First-principles data

With r2SCAN meta-GGA, we obtain for C15 GdFe2 an E_form of 0.0 eV per atom. In experiments on it, the formation enthalpy is -35 kJ/mol (at 298 K, by solution calorimetry).